Within LDA, a neutral C vacancy in V2CGe (R3m) (28-atom cell, from the pure elements) (remark: doubtful: it includes the strain energy of another functional's geometry) is found to have a defect formation energy of 2.11 eV.

Within PBEsol, a neutral vacancy on the silicon sublattice (v_Si) (next to 3 Co and 6 V) in CoVSi (#189) (periodic cell with 27 atoms) (remark: doubtful) is found to have a net spin moment of the cell of 5.594 μB.

Within HSE06, an indium dopant on a zinc site (In_Zn) (site 1 of 2) in Zn2Hg3Mg2Te7 (#1) (site fraction 1/4) is found to have a calculated widest gap near the Fermi level of 0.960 eV and a calculated gap between filled and empty levels of 0.000 eV.

CaZnOS (P63mc) was studied in HSE06, where its calculated band gap equals 3.96 eV. In experiments on CaZnOS (P63mc), the band gap is 3.7 eV (experimental value quoted from Sambrook et al. 2007).

Bi2Sc4O (#139) was studied in MACE-MPA-0 (machine-learned potential), where its lowest optical phonon at the zone centre (negative if imaginary) equals 57.80 cm⁻¹.

Within r2SCAN+D3(BJ), a neutral vacancy on the sulfur sublattice (V_S) in ordered InSe0.75S0.25 (#6) (periodic cell with 32 atoms) is found to have a mean outward shift of the defect site's first shell of neighbours of -0.278 Å and a largest shift of a host atom of 0.461 Å.

A neutral vacancy on the gold sublattice (V_Au) (site 1 of 4) in Sn2InAg5Au4 (#156) (48 atoms per supercell, pure elements as reference) was studied in r2SCAN+rVV10, where its defect formation energy equals 0.86 eV.

Within N12, a neutral vacancy on the chromium sublattice (V_Cr) in Pt5CrP (#123) (periodic cell with 28 atoms) is found to have a density of states within about 0.4 eV of the Fermi level of 0.720 states/eV per atom, a spin polarisation near the Fermi level of 56.31 %, a net spin moment of the cell of 8.019 μB and a largest spin moment on one atom of 2.629 μB.

The (001) face of Cu13Pt2 (#2) (10.9 Å slab) was studied in PBEsol, where its density of states within about 0.2 eV of the Fermi level equals 0.340 states/eV per atom.

Within r²SCAN, the (101) face of SnAu2Sr3 (#123) (10.8 Å slab) is found to have a density of states within about 0.2 eV of the Fermi level of 0.473 states/eV per atom.

Within PBEsol, an arsenic dopant on an antimony site (As_Sb) in uranium antimonide (#221) (site fraction 1/16) is found to have a lattice constant a of 3.653 Å, a mean distance from the doped site to its 8 nearest neighbours of 3.074 Å and a change in volume per atom of -1.025 %.

W3SeS4Te (#8) was studied in HSE06+D3, where its density equals 8.280 g/cm³, its mean distance to the nearest neighbour equals 2.439 Å, its lattice constant a equals 5.569 Å, its lattice constant b equals 9.651 Å, its lattice constant c equals 6.914 Å and its β of the conventional cell equals 106.9 °.

Ag2RhMg3 (#123) was studied in HSE06, where its calculated band gap equals 0.00 eV.

Within MS0, the (100) face of Cr2As (#129) (8.7 Å slab) (remark: doubtful: it includes the strain energy of another functional's geometry) is found to have a surface energy of 1.22 J/m².

AgNi2PdSc4 (#166) was studied in r2SCAN+rVV10, where its density of states within about 0.4 eV of the Fermi level equals 0.674 states/eV per atom.

Within SOGGA, the (100) face of Y4SiAs2Se (#119) (11.5 Å slab) is found to have a calculated band gap of 0.00 eV.

Ir2Pd2Co3NiSi4 (Fmm2) was studied in PBEsol+SOC, where its density of states within about 0.4 eV of the Fermi level equals 0.913 states/eV per atom.

Within EV93, a lithium dopant on a niobium site (Li_Nb) (3-fold site) in hexagonal perovskite Nb4Ba5O15 (site fraction 1/4) is found to have a net spin moment of the cell of 2.014 μB and a largest spin moment on one atom of 0.552 μB.

Within HISS, the (0001) face of PdCo3 (#194) (8.2 Å slab) (remark: doubtful: the result may owe much to the strain of another method's geometry) is found to have a net moment of 1.64 μB per atom.

Cu2AgNi (#160) was studied in MACE-MPA-0 (machine-learned potential), where its bulk modulus equals 125 GPa.

A zinc dopant on a gold site (Zn_Au) in A15 AuV3 (site fraction 1/8) was studied in PBEsol, where its density of states within about 0.4 eV of the Fermi level equals 1.336 states/eV per atom.

A free-standing 2D crystal of PdGeSe4 (#10) (number of layers: 1) was studied in HSE12s, where its electron affinity equals 5.22 eV.

HfPt2O6 (P-31m) was studied in HISS (remark: doubtful), where its hole mass (harmonic mean over directions) equals 1.919 m_e.

Within HSE06, Mg2Cd2HgS5 (Cm) is found to have a lattice constant a of 21.32 Å, a lattice constant b of 4.113 Å, a lattice constant c of 5.781 Å, a density of 4.317 g/cm³, a mean distance to the nearest neighbour of 2.482 Å and a β of the conventional cell of 105.7 °.